Calculated properties

Crystal  Space group  Case  Functional  Result  experiment
Na3SrAu  P4mm  -  r2SCAN+rVV10  V/N 32.9 Å³/atom  -
BaI2 (barium diiodide)  R3m  -  r2SCAN+rVV10  V/N 49.7 Å³/atom  BaI2 (Pnma): volume 42.18 Å³/atom (diffraction)
LiMgGa  P63/mmc  -  r²SCAN  magnetization M 0.00 μ_B/atom  -
CaPd2I6  C2/m  -  HSE06 with spin-orbit coupling  calculated band-gap energy 0.85 eV  -
BS2  P21/c  -  r²SCAN  V/N 22.1 Å³/atom  -
half-Heusler TaIrSn  -  -  r²SCAN  magnetization M 0.00 μ_B/atom  -
TiWB2  Pmma  -  r²SCAN  enthalpy of formation -0.79 eV/atom  -
Bi2InAlSe6  R3m  -  optB86b-vdW  crystallographic density Dx 6.57 g/cm^3; formation energy ΔEcp relative to the most competing phases 44 meV per atom  -
ZrGe2O6  R3  -  r²SCAN  V/N 11.3 Å³/atom  -
CaLaO(BO3)  P-62c  -  PBE0  magnetization M 0.00 μ_B/atom  -
KMgVO4 (potassium magnesium orthovanadate)  Cmcm  -  r²SCAN  crystallographic density Dx 3.18 g/cm^3; atomization energy per atom 5.26 eV/atom  -
Mn3SnTe4  R-3m  -  HSE  calculated smallest direct gap 1.36 eV  -
Hg9O  R-3m  wavelength: 633, thickness: 10  r2SCAN, from the optical spectrum  Drude plasma energy ħω_p 5.00 eV  -
BaUO2Br6  P-1  -  r²SCAN  magnetization M 0.00 μ_B/atom  -
BaCu4Te3  Cmcm  -  r²SCAN  V/N 24.0 Å³/atom  -
β1-Mg3In  -  -  r2SCAN, from the Fermi surface  average plasma frequency 5.96 eV  -